DFT results

Within BEEF-vdW, Ag2BiO3 (Pc) is found to have a theoretical band gap Eg of 0.64 eV. As measured, Ag2BiO3 (Pnn2) has an optical gap of 1.25 eV (roughly, at an unstated temperature, by spectroscopic ellipsometry, on a polycrystal).
Within DFT-r2SCAN, a (001)-oriented surface of scheelite-type BaWO4 (I41/a, #88) (9.4 Å film) is found to have a conduction band minimum below the vacuum level of 2.26 eV.
The (100) surface of Ni3Si (I4/mmm) (3.5 Å film) was studied in DFT-HSE06, where its density of states within about 0.2 eV of the Fermi energy equals 0.447 states/eV per atom.
Within DFT-r2SCAN, Ag substituting for Ni (14-fold site) in ScNi5Al4 (P4/mmm) (1 in 20) is found to have a unit-cell parameter a of 2.902 angstrom, a c of 15.05 angstrom, a mean dopant-site bond length (CN = 14) of 2.730 angstrom and a relative change in volume per atom of 1.731 %.